How well do first-principles methods describe C6H12MnN8O2 (C2/c)?

Volume. Calculations give 9.45 Å³/atom with r2SCAN+rVV10. Measurements give 10.11 Å³/atom (99 K, diffraction).